{"formula": "Ca2InN", "sg": "Cmcm", "xc": "r2SCAN+rVV10", "net moment [μB per atom]": 0.0}
{"formula": "Hg2ZnTe3", "sg": "Cc", "xc": "Boltzmann equation in r2SCAN", "share of the lattice thermal conductivity that is tunnelling between modes at 300 K by the Boltzmann equation in r2SCAN [%]": 12.95, "ratio of the best direction's lattice thermal conductivity to the worst's at 300 K by the Boltzmann equation in r2SCAN": 1.33, "lattice thermal conductivity in its worst direction at 300 K by the Boltzmann equation in r2SCAN [W/(m K)]": 0.61, "mean width of the phonons, as a share of their frequency, at 300 K by the Boltzmann equation in r2SCAN [%]": 6.08, "mean lattice thermal conductivity at 300 K by the Boltzmann equation in r2SCAN [W/(m K)]": 0.72, "mean lattice thermal conductivity in r2SCAN at 300 K in grains of 50 nm [W/(m K)]": 0.4}
{"formula": "Zn2GaO2N", "sg": "Cmc21", "xc": "HSE06 hybrid DFT", "volume [Å³ per atom]": 12}
{"formula": "Zr2TiN3", "sg": "Immm", "xc": "r2SCAN meta-GGA", "shear modulus [GPa]": 162, "Young's modulus [GPa]": 405}
{"formula": "(0001) Mg4Nb2O9 surface", "sg": "P-3c1", "xc": "r2SCAN meta-GGA", "ionization potential [eV]": 5.7}
{"formula": "Cd4SeS3", "sg": "Pmn21", "xc": "AMSET without the carriers' screening of phonons (r2SCAN's bands fitted to HSE06's, with spin-orbit coupling)", "share of polar phonons in the pure crystal's scattering of holes at 600 K [%]": 93, "ratio of the best axis's peak power factor with holes at 600 K by AMSET to the worst axis's at that doping": 1.4, "peak power factor with holes at 600 K by AMSET along the best axis [μW/(cm K²)]": 8.9, "conductivity with 10¹⁹ holes per cm³ at 600 K by AMSET [S/cm]": 8, "mobility with 10¹⁹ holes per cm³ at 600 K by AMSET [cm²/(V s)]": 5}
{"formula": "PdGeF6", "sg": "R-3", "xc": "r2SCAN meta-GGA", "free path beyond which half of the heat is carried at 300 K by the Boltzmann equation in r2SCAN [nm]": 39.3, "share of the heat-carrying phonons' scattering that is by four-phonon collisions at 300 K by the Boltzmann equation in r2SCAN [%]": 17.4}
{"formula": "DyFe2Ge2", "sg": "I4/mmm", "xc": "r2SCAN meta-GGA", "volume [Å³ per atom]": 17, "measured": "volume = 16.36 Å³/atom (diffraction)"}
{"formula": "AgAl3As2Te2", "sg": "Fmm2", "xc": "DD-r2SCANH with spin-orbit coupling", "calculated band gap [eV]": 1.9}
{"formula": "CdGaON", "sg": "Pca21", "xc": "BSE on r2SCAN", "linear dichroism of the N K edge [Mb]": 1.01, "depth of the N K edge's first peak under the conduction band by the Bethe-Salpeter equation [eV]": -1.3}
{"formula": "(111) V6CoNi surface", "sg": "Pm-3", "case": "NM calculation", "xc": "r2SCAN meta-GGA", "surface energy [J/m²]": 3.2}
{"formula": "PbCu2CdTe2S2", "sg": "C2", "xc": "r2SCAN+rVV10", "net moment [μB per atom]": 0.0}
{"formula": "Sc2OsPb", "sg": "P4/mmm", "xc": "r2SCAN, for the best-conducting or the mean polarisation", "remark": "above a zero of ε1 at 1.51 eV that is too damped to count", "energy of the lowest plasmon for the best-conducting or the mean polarisation [eV]": 12.89}
{"formula": "ZnZrNb2O8", "sg": "P2", "xc": "r2SCAN meta-GGA", "lattice thermal conductivity in its best direction at 300 K by the Boltzmann equation in r2SCAN [W/(m K)]": 4.38}
{"formula": "YAlCO", "sg": "R-3m", "xc": "r2SCAN meta-GGA", "mean electron mass [electron masses]": 0.42}
{"formula": "(001) Ti4TaN5 surface", "sg": "I4/m", "xc": "r2SCAN meta-GGA", "surface energy [J/m²]": 1.5}
{"formula": "Hf5O2N5", "sg": "C2/m", "xc": "r2SCAN meta-GGA", "energy of formation [eV per atom]": -2.3}
{"formula": "(10-11) Ti3C2P surface", "sg": "P63/mmc", "xc": "r2SCAN meta-GGA", "surface energy [J/m²]": 2.1}
{"formula": "Si2Se", "sg": "Ama2", "xc": "a fit to the RPA's screening (on r2SCAN's bands)", "inverse range of the screening [Å⁻¹]": 1.22}
{"formula": "(20-1) Ta6Nb5 surface", "sg": "C2/m", "xc": "r2SCAN+rVV10", "work function [eV]": 4.1}
{"formula": "Mg2Te3O8", "sg": "C2/c", "xc": "r2SCAN, without spin-orbit coupling, averaged at 300 K, over all directions", "mean hole mass [mₑ]": 1.73}
{"formula": "Mg3WN4", "sg": "Pmn21", "xc": "r2SCAN meta-GGA", "energy of formation [eV per atom]": -1.1}
{"formula": "MgNi4Pt", "sg": "F-43m", "case": "(110) surface", "xc": "r2SCAN meta-GGA", "surface energy [J/m²]": 1.9}
{"formula": "Zn8TeSe7", "sg": "F-43m", "xc": "r2SCAN with the gap of HSE06, with independent particles", "highest principal refractive index at 1550 nm": 2.53}